DFT results

At the r²SCAN+rVV10 level, BiTaO4 (bismuth orthotantalate) [P-1] shows a theoretical Eg (direct) of 3.29 eV. Experiment gives it a band gap of 2.77 eV (powder, UV-visible diffuse reflectance).